Calculated properties

Task: estimate the DFT-PBEsol result for F6Ga2Pd (space group Fm-3m, no. 225).
Answer: ΔE_f -1.40 eV per atom

Task: estimate the rev-vdW-DF2 result for PtS3Se5Sn3 (space group P3m1, no. 156).
Answer: calculated minimum vertical band gap 0.833 eV

Q: What does DFT-PBEsol give for AlNbZr (space group P63/mmc, no. 194)?
A: The volume is 18.3 Å^3/atom.

Task: estimate the revM11 result for In6AlSb7 (space group I-4m2) (remark: doubtful: the k-mesh, or the interpolation on it, may be too coarse).
Answer: calculated electronic band gap 6.23 eV

In experiments on FeSi (P213), the bulk modulus is 176 GPa (B20, single crystal, single-crystal X-ray diffraction).
Task: estimate the DFT-PBEsol result for epsilon-FeSi (space group P213, no. 198).
Answer: bulk elastic modulus 240 GPa

Task: estimate the HISS result for InV2 (space group I4/mmm, no. 139) (uniaxial strain ε = -1.5% along [001]).
Answer: calculated electronic band gap 0.00 eV

Q: What does r2SCAN+SOC give for Au5Ta (space group P-62m, no. 189)?
A: The density of states within about 0.2 eV of the Fermi energy is 0.344 states/eV per atom.

In the lab, Bi2Te3 (R-3m) at ambient pressure shows a band gap of 0.13 eV (298 K).
Q: What does HSE06+D3(BJ) give for alpha-Bi2Te3 (pressure: 1.5 GPa)?
A: The calculated electronic band gap is 0.69 eV.

Task: estimate the DFT (LDA) result for AsGaIn2P2 (space group I-4m2, no. 119) (+3% biaxial strain parallel to (001), zero out-of-plane strain).
Answer: energy relative to the unstrained structure 19.70 meV atom⁻¹ and mean in-plane normal stress in the tension-positive convention 4.071 GPa

Measurements on unstrained AsIn (F-43m) find a volume of 27.79 Å³/atom (diffraction).
Q: What does r2SCAN+D3(BJ) give for B1 AsIn (uniaxial strain ε = -1.5% along [110])?
A: The volume is 22.4 Å^3/atom.

Task: estimate the PET-OMat-S (machine-learned potential) result for HfN6VW4 (space group P3m1, no. 156) (remark: not the ground state).
Answer: bulk elastic modulus 318 GPa

Task: estimate the DFT-r2SCAN result for AlPd2Ta (space group P4/mmm, no. 123) (biaxially strained by -1% in the (001) plane).
Answer: density of states within about 0.2 eV of the Fermi energy 0.592 states/eV per atom, mean carrier speed at the Fermi energy 5.345 10⁵ m/s, energy relative to the unstrained structure 2.208 meV atom⁻¹ and mean in-plane normal stress in the tension-positive convention -2.242 GPa

Q: What does DFT-r2SCAN give for O8Si3Sn (space group C2/m, no. 12)?
A: The Debye characteristic temperature from elastic data is 932.9 K.

Task: estimate the DFT-PBEsol result for Hf2LaNi (space group P4/mmm, no. 123).
Answer: (ρλ)_ab 13.26 10⁻¹⁶ Ω m², ρλ along the c-axis 12.28 10⁻¹⁶ Ω m², Poisson's ratio from the Hill-averaged bulk and shear moduli 0.303, v_L (polycrystal) 3.471 km/s, aggregate shear-wave velocity V_S 1.846 km/s and Debye characteristic temperature from elastic data 224.1 K

Q: What does DFT-r2SCAN give for Bi4O7 (space group P-1, no. 2)?
A: The softest optical mode frequency at q = 0 (negative if unstable) is 51.51 cm⁻¹, the average ε_∞ is 6.093 and the directionally averaged long-wavelength refractive index is 2.468.

Q: What does PET-OMAD-S (machine-learned potential) give for AsNaSe2 (space group R3m, no. 160)?
A: The ΔE_f is -0.50 eV per atom.

In experiments on Ir (Fm-3m), the product of resistivity and mean free path is 3.8 10⁻¹⁶ Ω m² (film, 295 K, by Fuchs' model, Fuchs-Sondheimer fit of resistivity against thickness).
Q: What does vdW-DF2 give for fcc Ir (space group Fm-3m)?
A: The density of states within about 0.2 eV of the Fermi energy is 1.158 states/eV per atom, the mean carrier speed at the Fermi energy is 6.602 10⁵ m/s, the isotropically averaged Drude plasma energy is 9.583 eV and the orientation-averaged ρλ product is 3.932 10⁻¹⁶ Ω m².

Task: estimate the PET-OMat-S+D3(BJ) (machine-learned potential) result for CdMg2S2Se (space group R3m, no. 160) (pressure: 8 GPa).
Answer: softest optical mode frequency at q = 0 (negative if unstable) 14.76 cm⁻¹

Q: What does r2SCAN+rVV10 give for CdCl2O2PbSn (space group Cm, no. 8)?
A: The volume is 20.9 Å^3/atom.

Task: estimate the MACE-MPA-0 (machine-learned potential) result for AuBa2P (space group R3m, no. 160).
Answer: ΔE_f -0.86 eV per atom

Q: What does HISS give for LiSrCuCl5F (space group P1)?
A: The electron effective mass m* is 1.61 m_e.

Task: estimate the MACE-MPA-0 (machine-learned potential) result for GeO5Sb2 (space group Cmc21, no. 36).
Answer: volume 15.2 Å^3/atom

Q: What does r2SCAN+D3(BJ) give for bulk Janus 3R-MoSSe (pressure: 4 GPa)?
A: The volumetric strain is -6.391 %.

Q: What does DFT-PBEsol give for InMoTi2 (space group P4/mmm, no. 123)?
A: The orientation-averaged ρλ product is 13.01 10⁻¹⁶ Ω m², the (ρλ)_ab is 12.79 10⁻¹⁶ Ω m², the ρλ along the c-axis is 13.47 10⁻¹⁶ Ω m², the Poisson's ratio from the Hill-averaged bulk and shear moduli is 0.314, the v_L (polycrystal) is 5.393 km/s and the aggregate shear-wave velocity V_S is 2.809 km/s.